First-principles data

## HfAl2SrO6 [R32, no. 155]
SevenNet-l3i5 (machine-learned potential) results
formation energy: -3.00 eV/atom

## Ru3O4 [Fd-3m, no. 227]
DFT (PBEsol) results
density of states within about 0.4 eV of the Fermi level: 1.074 states/eV per atom
spin polarisation near the Fermi level: -15.62 %
largest spin moment on one atom: 0.444 μB

## SnGeO4 [Cmmm, no. 65], +2% (001) biaxial strain
PBE+D3(BJ) results
lowest optical phonon at the zone centre (negative if imaginary): 119.5 cm⁻¹

## CuSnO2, sheet, +1.6% uniaxial strain in its plane, at right angles to a shortest lattice vector
optB86b-vdW results
remark: doubtful
work function: 5.47 eV

## W3GeSi5 [Imm2, no. 44], -0.8% (001) biaxial strain
DFT (PBE) results
calculated band gap: 0.00 eV

## Fe4STe3 [Pmm2], -1% biaxial strain in the (100) plane
PET-OMat-S (machine-learned potential) results
volume: 21.4 Å³/atom

## SbVO4 [I-4m2, no. 119]
SevenNet-0 (machine-learned potential) results
remark: not the ground state
shear modulus (Hill average): 47.32 GPa
Young's modulus (Hill average): 127.3 GPa
elastic constant C11: 281.6 GPa
elastic constant C12: 77.20 GPa
elastic constant C13: 97.73 GPa
elastic constant C33: 160.9 GPa

## Zr2Si (dizirconium silicide) [I4/mcm, no. 140]
DFT (PBEsol) results
density of states within about 0.2 eV of the Fermi level: 0.537 states/eV per atom

## Ti2ScKO6 [Fm-3m, no. 225]
DFT (PBE) results
remark: without LO-TO splitting
highest zone-center phonon frequency: 860 cm-1

## Mo2W2SSe7 [Pm, no. 6], +1.5% (001) biaxial strain
r²SCAN+D3(BJ) results
longest distance from S to its first shell of neighbours: 2.428 Å
strain normal to the (001) plane: -0.618 %

## MoNbAl4 [P2]
PET-MAD-S 1.6 (machine-learned potential) results
lowest optical phonon at the zone centre (negative if imaginary): -93.12 cm⁻¹

## rock-salt scandium nitride
DFT (r2SCAN) results
lattice constant a: 4.510 Å
density: 4.269 g/cm³
mean distance to the nearest neighbour: 2.255 Å
shortest distance from N to its first shell of neighbours: 2.255 Å
longest distance from N to its first shell of neighbours: 2.255 Å
experiment: a = 4.505 Å (NaCl type), density 4.21 g/cm³ (cubic, theoretical density)

## Ga4NPAs2 [I-4, no. 82]
PBE+D4 results
volume: 18.8 Å³/atom

## InNi2Ag3 [P-6m2, no. 187], +2% (0001) biaxial strain
DFT (r2SCAN) results
remark: doubtful
energy relative to the unstrained cell: 5.865 meV/atom

## Mn2EuSb2 [P3m1, no. 156], at a pressure of 6 GPa
DFT (PBE) results
volume: 23.4 Å³/atom
experiment: Mn2EuSb2 (P-3m1) at ambient pressure: volume 27.71 Å³/atom (diffraction)

## delta′-niobium nitride
DFT (PBE) results
volume: 10.7 Å³/atom
experiment: volume 10.55 Å³/atom (diffraction)